Sc₅InN₆ [P2/m], aluminum substitutional on scandium (AlSc) (site 3 of 3), 1 in 10 | r²SCAN0 | calculated maximum bandgap in the neighbourhood of the Fermi energy 2.838 eV | calculated HOMO-LUMO energy gap ΔE_HL 2.838 eV
CoCu₂Al₂(110) slab [I4mm], 4.2 Å film | PBEsol | E_surf 1.6 J/m2
Au₄MgIn₇ [Amm2], middle pair | PET-MAD-S 1.6 (machine-learned potential) | binding energy E_b of the defect pair (negative for attraction) 0.045 eV
PtZnIn(110) slab [F4̄3m], 8.7 Å film | HSE12s+SOC | calculated energy gap 0.0 eV
BaGaAl(100) slab [P4/nmm], 8.9 Å film | N12-SX (remark: doubtful: it includes the strain energy of another functional's geometry) | E_surf 0.8 J/m2
ordered CdS₀.₂Se₀.₆Te₀.₂(112̄0) slab [R3m], 8.6 Å film | HSE06 | average nearest-neighbour interatomic distance 2.592 Å | distance between the top and bottom atomic planes of the slab 7.614 Å | closest atom–atom distance 2.473 Å
Mg₆Pt₅Ag, film, in (001) orientation,, about 14 Å thick ({101} on the underlying tetragonal axes), with Cd for the outermost Mg | PBEsol | average nearest-neighbour interatomic distance 2.702 Å | thickness excluding van der Waals radii 11.93 Å | shortest interatomic distance between a substituted site and the remainder of the film 2.768 Å
GSO (Gd₂SiO₅), arsenic substitutional on silicon (AsSi), 1 in 4 | HISS | calculated maximum bandgap in the neighbourhood of the Fermi energy 2.808 eV | calculated HOMO-LUMO energy gap ΔE_HL 2.788 eV | net magnetic moment of the simulation cell (spin only) 57 μ_B | maximum local spin moment 6.952 μ_B; vs expt.: undoped Gd2SiO5 (P21/c): band gap 5.95 eV
Sc₃AuGa₂(110) slab [P4/mmm], 7.2 Å film | r2SCAN (remark: doubtful) | density of electronic states g(E) within roughly 0.2 eV on either side of the Fermi level 0.811 states/eV per atom
SrIrGe₃ [I4mm] | r²SCAN+SOC (remark: doubtful: it includes the strain energy of another functional's geometry) | formation energy per atom -0.6 eV per atom
Li3PTe2Se2 [Pc] | r2SCAN | mean electronic dielectric constant ε_∞ 5.349 | n_∞ (orientational average) 2.313
LaSnSe [P4/nmm], (100) surface, 16.7 Å film | LDA (VWN) | calculated energy gap 0.0 eV
LaInOSe₂(101) slab [P4/nmm], 7.8 Å film | HSE06 | calculated energy gap 2.3 eV
Ti2MoWGe4Si4 [C222] | r2SCAN | density of electronic states g(E) within roughly 0.4 eV on either side of the Fermi level 0.333 states/eV per atom | isotropic shear modulus μ (Hill approximation) 110.9 GPa | polycrystalline Young's modulus (Hill) 268.4 GPa | excess enthalpy over a mechanical mixture of F222 TiWGe₂Si₂ and F222 TiMoGe₂Si₂ -0.167 meV atom⁻¹ | ν_H 0.211 | longitudinal sound velocity v_l (polycrystalline) 6.397 km/s
CaV2O4 [Cmcm], Cd substituting for V, 1 in 12 | r2SCAN | density of electronic states g(E) within roughly 0.4 eV on either side of the Fermi level 0.341 states/eV per atom | spin polarization near the Fermi level 99.93 % | net magnetic moment of the simulation cell (spin only) 21 μ_B | maximum local spin moment 1.640 μ_B
Ca3Bi2Sb [P63/mcm], (10-10) surface, 21.5 Å film | r2SCAN (remark: doubtful) | work function Φ 3.9 eV